Calculated properties

PBEsol run on hafnium iron selenide (Hf6FeSe2) [P31m, no. 157] finished: density of states within about 0.4 eV of the Fermi level = 0.668 states/eV per atom
HSE06 run on Ag2In intermetallic [P-6m2, no. 187], V_Ag⁰ defect (site 3 of 4), 48-atom cell (remark: doubtful) finished: density of states within about 0.4 eV of the Fermi level = 0.219 states/eV per atom
HSE06 run on Mn6B2Si [Immm, no. 71] finished: density of states within about 0.4 eV of the Fermi level = 0.573 states/eV per atom
r2SCAN+rVV10 run on La5Ru2Au intermetallic [Fmmm, no. 69] finished: density of states within about 0.4 eV of the Fermi level = 0.877 states/eV per atom
mTASK run on Hf2IrAl3 intermetallic [R-3m, no. 166] finished: density of states within about 0.4 eV of the Fermi level = 0.480 states/eV per atom
OFR2 run on MnTi3C2As2 [P3m1, no. 156], As_i⁰ defect, 32-atom cell finished: density of states within about 0.4 eV of the Fermi level = 0.428 states/eV per atom, spin polarisation near the Fermi level = -5.21 %, net spin moment of the cell = 6.823 μB, largest spin moment on one atom = 2.201 μB
PBEsol run on CaPd6In6 intermetallic [C2/m, no. 12], V_Pd⁰ defect (site 2 of 2), 26-atom cell finished: density of states within about 0.4 eV of the Fermi level = 0.476 states/eV per atom
optB86b-vdW run on AlB2-type CrB2 [P6/mmm] finished: density of states within about 0.4 eV of the Fermi level = 0.724 states/eV per atom, spin polarisation near the Fermi level = 42.09 %, largest spin moment on one atom = 1.197 μB [experiment: ordered moment = 0.5 μB (hexagonal C32 (AlB2-type), single crystal, for Cr, neutron scattering)]
r2SCAN+rVV10 run on Y4IrIn intermetallic [F-43m, no. 216] finished: density of states within about 0.4 eV of the Fermi level = 0.754 states/eV per atom
HSE06 run on Au12AgIn3 intermetallic [Amm2, no. 38], V_Au⁰ defect (site 2 of 6), 32-atom cell finished: density of states within about 0.4 eV of the Fermi level = 0.259 states/eV per atom
r²SCAN run on ordered Ta7W0.5Mo0.5 [P4/mmm, no. 123], W_Ta⁰ defect (site 4 of 5), 32-atom cell finished: density of states within about 0.4 eV of the Fermi level = 1.133 states/eV per atom
r²SCAN run on AgCu6 intermetallic [R-3, no. 148], Cu_Ag⁰ defect, 28-atom cell finished: density of states within about 0.4 eV of the Fermi level = 0.290 states/eV per atom
HSE03 run on Mg6InSn intermetallic [P4/mmm, no. 123], Tl_In defect, 1 in 8 (remark: doubtful) finished: density of states within about 0.4 eV of the Fermi level = 0.401 states/eV per atom
mBEEF run on V4CP2N [P-3m1, no. 164], N_P⁰ defect, 32-atom cell finished: density of states within about 0.4 eV of the Fermi level = 0.588 states/eV per atom
r2SCAN+rVV10 run on Sc3Pd2Ni intermetallic [P4/mmm, no. 123], V_Ni⁰ defect, 24-atom cell finished: density of states within about 0.4 eV of the Fermi level = 0.655 states/eV per atom
HSE06 run on CrRu5 intermetallic [Cm, no. 8], V_Ru⁰ defect (site 2 of 5), 36-atom cell finished: density of states within about 0.4 eV of the Fermi level = 0.703 states/eV per atom